Computed values

Ca$_{2}$OSe in P4/nmm
functional: DFT-r2SCAN
average volume per atom: 23.1 Å^3/atom

gallium selenide in P2$_{1}$/c
functional: vdW-DF-cx
average volume per atom: 22.5 Å^3/atom
measured: GaSe (P63/mmc): volume 24.13 Å³/atom (diffraction)